{"compound": "Nd₂CoCrO₆", "space_group": "P2₁/c", "method": "DFT (r2SCAN)", "remark": "4f levels left out", "calculated min. direct gap [eV]": 1.26}
{"compound": "LaZnNS", "space_group": "R3m", "method": "hybrid DFT (HSE06)", "calculated min. direct gap [eV]": 3.72, "ρ [g/cc]": 5.25}
{"compound": "zinc metasilicate", "space_group": "Cc", "system": "without spin polarization", "method": "DFT (r2SCAN)", "calculated min. direct gap [eV]": 4.36}
{"compound": "LiTaNi₂Sb₂", "space_group": "I4̄2d", "method": "hybrid DFT (HSE06)", "calculated min. direct gap [eV]": 0.81}
{"compound": "double perovskite Sr₂InSbO₆", "method": "hybrid DFT (HSE06)", "calculated min. direct gap [eV]": 3.69, "ρ [g/cc]": 6.33, "energy relative to competing phases [meV/atom]": -39, "experiment": "band gap = 4.2 eV (powder, diffuse reflectance); Sr2InSbO6 (cubic, Fm-3m): density = 6.34 g/cm³"}
{"compound": "NaCo₂O₃(OH)", "space_group": "P2₁/m", "method": "hybrid DFT (HSE06)", "calculated min. direct gap [eV]": 4.15}
{"compound": "scandium(III) selenite", "space_group": "P6₃/m", "method": "hybrid DFT (HSE06)", "calculated min. direct gap [eV]": 5.80, "ρ [g/cc]": 3.37, "energy relative to competing phases [meV/atom]": -52}
{"compound": "Ag₂PbHg₂O₄", "space_group": "P4/nbm", "method": "hybrid DFT (HSE06)", "calculated min. direct gap [eV]": 2.17}
{"compound": "In₂AlF₅", "space_group": "P4/mmm", "method": "DFT (r2SCAN)", "calculated min. direct gap [eV]": 3.10}
{"compound": "NiSbO₄", "space_group": "P2/c", "method": "r2SCAN+U", "calculated min. direct gap [eV]": 0.41}
{"compound": "Pb₂GeSiO₆", "space_group": "P2₁/m", "method": "hybrid DFT (HSE06)", "calculated min. direct gap [eV]": 4.52}
{"compound": "AlCrVO7", "space_group": "P1", "method": "r2SCAN+U", "calculated min. direct gap [eV]": 2.91}
{"compound": "Bi₂Ge₂TeSe₂S₂", "space_group": "P3̄m1", "method": "r2SCAN+D4", "calculated min. direct gap [eV]": 1.00}
{"compound": "HfZrO₂S₂", "space_group": "R3m", "method": "hybrid DFT (HSE06)", "calculated min. direct gap [eV]": 3.36}
{"compound": "CaY2Te2S2", "space_group": "R-3m", "method": "DFT (PBE)", "calculated min. direct gap [eV]": 1.12}
{"compound": "Li3Fe2O5", "space_group": "P-1", "method": "r2SCAN+U", "calculated min. direct gap [eV]": 0.50}
{"compound": "SrLu₂ZnO₅", "space_group": "Immm", "method": "HSEsol", "calculated min. direct gap [eV]": 4.73, "ρ [g/cc]": 8.51, "energy relative to competing phases [meV/atom]": 102}
{"compound": "Ag2ScInS4", "space_group": "R-3m", "method": "hybrid DFT (HSE06)", "calculated min. direct gap [eV]": 1.68}
{"compound": "silver hexaselenohypodiphosphate", "space_group": "P1̄", "method": "hybrid DFT (HSE06)", "calculated min. direct gap [eV]": 1.54}
{"compound": "BaCuO2", "space_group": "Cmcm", "method": "DFT (r2SCAN)", "calculated min. direct gap [eV]": 1.18}
{"compound": "Cs₂LiFeF₆", "space_group": "P3̄m1", "method": "hybrid DFT (HSE06)", "calculated min. direct gap [eV]": 5.27, "ρ [g/cc]": 4.11}
{"compound": "LiTlO₂", "space_group": "I4₁/amd", "method": "hybrid DFT (HSE06)", "calculated min. direct gap [eV]": 2.55}
{"compound": "β-Ag2Te", "space_group": "P21/c", "method": "hybrid DFT (HSE06)", "calculated min. direct gap [eV]": 0.75}
{"compound": "CsBi3F10", "space_group": "Fm-3m", "method": "hybrid DFT (HSE06)", "calculated min. direct gap [eV]": 5.89, "calculated band gap with SOC [eV]": 4.77, "ρ [g/cc]": 7.03, "energy relative to competing phases [meV/atom]": -3}
{"compound": "Mg₂ZnN₂", "space_group": "P6₃/mmc", "method": "r2SCANh", "calculated min. direct gap [eV]": 1.38, "ρ [g/cc]": 3.91}
{"compound": "Ca₂UMoO₆", "space_group": "P2₁/c", "method": "r2SCAN+U", "calculated min. direct gap [eV]": 1.85}
{"compound": "antimony telluride iodide", "space_group": "C2/m", "method": "hybrid DFT (HSE06)", "calculated min. direct gap [eV]": 1.64}
{"compound": "Cs2CuHg2O4", "space_group": "P2/m", "method": "r2SCAN+rVV10", "calculated min. direct gap [eV]": 1.33}
{"compound": "TlCdHfF7", "space_group": "Cmcm", "method": "hybrid DFT (HSE06)", "calculated min. direct gap [eV]": 6.36}
{"compound": "vacancy-ordered double perovskite cesium hexaiodohafnate", "method": "hybrid DFT (HSE06)", "calculated min. direct gap [eV]": 3.20, "ρ [g/cc]": 4.72, "energy relative to competing phases [meV/atom]": -77}
{"compound": "Fr₄IBr₃", "space_group": "Im3̄m", "method": "hybrid DFT (HSE06)", "calculated min. direct gap [eV]": 4.78}
{"compound": "BaAu₂SnTe₄", "space_group": "I222", "method": "hybrid DFT (HSE06)", "calculated min. direct gap [eV]": 0.37}